{"formula": "Ga6P5As", "sg": "C222", "xc": "PBE0@PBE", "calculated smallest direct gap [eV]": 2.830}
{"formula": "GeSiC2", "sg": "R3m", "xc": "DFT-PBEsol", "calculated smallest direct gap [eV]": 2.621}
{"formula": "hexagonal WSi2", "sg": "P6222", "case": "-3.6% biaxial strain in the (0001) plane, other dimensions held", "xc": "DFT-HSE06", "calculated smallest direct gap [eV]": 1.205}
{"formula": "α-lithium aluminate", "sg": "R-3m", "case": "uniaxial strain ε = -0.5% along [0001]", "xc": "DFT-r2SCAN", "calculated smallest direct gap [eV]": 7.643}
{"formula": "SnSi3O8", "sg": "C2", "case": "+1% uniaxial strain along [001]", "xc": "HSE06@PBE", "calculated smallest direct gap [eV]": 5.504}
{"formula": "GeSi7C8", "sg": "P3m1", "case": "+1.5% shear strain between [1-100] and [0001]", "xc": "HSE06@PBE", "calculated smallest direct gap [eV]": 4.351}
{"formula": "Mg2OsH6", "sg": "Fm-3m", "case": "+3% biaxial strain in the (111) plane, other dimensions held", "xc": "GW (G₀W₀@PBE)", "calculated smallest direct gap [eV]": 4.540}
{"formula": "SrAg4PbO4", "sg": "C2", "xc": "vdW-DF-cx", "calculated smallest direct gap [eV]": 1.960}
{"formula": "alumina", "sg": "R-3", "case": "+1.6% (0001) biaxial strain, out-of-plane dimension fixed", "xc": "DFT-PBEsol", "calculated smallest direct gap [eV]": 5.298, "experimental value": "unstrained Al2O3 (sapphire, R-3c): band gap 8.86 eV (perpendicular orientation)"}
{"formula": "Cd3Zn2S5", "sg": "R3m", "xc": "mBJ", "calculated smallest direct gap [eV]": 2.728}
{"formula": "BiAsSeTe2", "sg": "R3m", "xc": "GW (G₀W₀@PBE)", "remark": "doubtful: the gap is so narrow that the bands may be crossed or inverted", "calculated smallest direct gap [eV]": 0.064}
{"formula": "GeSiN2O", "sg": "P21", "case": "-1.5% biaxial strain in the (010) plane", "xc": "PBE+D3", "calculated smallest direct gap [eV]": 4.128}
{"formula": "Hf2N2S", "sg": "P-3m1", "xc": "DFT-HSE06", "calculated smallest direct gap [eV]": 2.977}
{"formula": "ZrGe2SiO8", "sg": "Cmm2", "xc": "HSE03", "calculated smallest direct gap [eV]": 3.860}
{"formula": "BaCaTi2O6", "sg": "P4/mmm", "case": "(001) plane strained biaxially by +1%", "xc": "HSE06+D3(BJ)", "calculated smallest direct gap [eV]": 3.531}
{"formula": "Ga4TeSe2S", "sg": "P3m1", "xc": "GW (G₀W₀@PBE)", "calculated smallest direct gap [eV]": 1.393}
{"formula": "Rb5AuSe3", "sg": "P-62m", "xc": "revPBE+D3(BJ)", "calculated smallest direct gap [eV]": 0.883}
{"formula": "GeSi3O8", "sg": "P3", "case": "-0.5% biaxial strain in the (0001) plane", "xc": "DFT-r2SCAN", "calculated smallest direct gap [eV]": 5.524}
{"formula": "InSbSe2Te", "case": "sheet", "xc": "DFT-PBE", "calculated smallest direct gap [eV]": 1.135}
{"formula": "Ge5Si", "sg": "Imm2", "case": "+1.5% biaxial strain in the (001) plane", "xc": "HSE06@PBE", "calculated smallest direct gap [eV]": 0.850}
{"formula": "ferroelectric orthorhombic hafnium oxide", "case": "uniaxial strain ε = -2.4% along [010]", "xc": "DFT-PBE", "calculated smallest direct gap [eV]": 4.500, "experimental value": "unstrained HfO2 (monoclinic, P21/c): smallest direct gap 5.61 eV (powder, 300 K, diffuse reflectance)"}
{"formula": "SnSi3", "sg": "R3m", "xc": "DFT-r2SCAN", "calculated smallest direct gap [eV]": 0.290}
{"formula": "yttrium oxytelluride", "sg": "I4/mmm", "case": "(001) plane strained biaxially by -1%", "xc": "GW (G₀W₀@PBE)", "calculated smallest direct gap [eV]": 3.393}
{"formula": "In2GaAlSbAs3", "sg": "Pmm2", "case": "uniaxial strain ε = -2% along [010]", "xc": "DFT-HSE06", "calculated smallest direct gap [eV]": 0.895}
{"formula": "andalusite (Al2SiO5)", "case": "uniaxial strain ε = +1.5% along [001]", "xc": "HSE06@PBE", "calculated smallest direct gap [eV]": 6.704, "experimental value": "unstrained Al2SiO5 (andalusite, Pnnm): band gap 9.2 eV (300 K, normal-incidence specular reflectance)"}
{"formula": "KLiTa2O6", "sg": "R32", "case": "at 4.5 GPa", "xc": "DFT (LDA)", "calculated smallest direct gap [eV]": 2.612}
{"formula": "MgZnO2", "sg": "P3m1", "xc": "DFT-PBE", "calculated smallest direct gap [eV]": 1.734, "experimental value": "MgZnO2 (alloy, P63mc): band gap 4.5 eV (film)"}
{"formula": "Ga4Cl7", "sg": "R-3m", "case": "at 4 gigapascals", "xc": "HSE06@PBE", "calculated smallest direct gap [eV]": 4.076}
{"formula": "sodium orthovanadate", "sg": "I-42m", "case": "at the lattice parameters of Ag3VO4", "xc": "HSE06+D3(BJ)", "calculated smallest direct gap [eV]": 5.764}
{"formula": "lithium hydroxide", "sg": "Cmcm", "xc": "PBE0", "calculated smallest direct gap [eV]": 6.473}
{"formula": "Li2TaNbO6", "sg": "C2", "case": "(100) plane strained biaxially by -1%", "xc": "HSE06@PBE", "calculated smallest direct gap [eV]": 5.660}
{"formula": "Mo2S3Se", "sg": "C2/m", "case": "+1.6% (100) biaxial strain, out-of-plane dimension fixed", "xc": "DFT (LDA)", "calculated smallest direct gap [eV]": 1.304}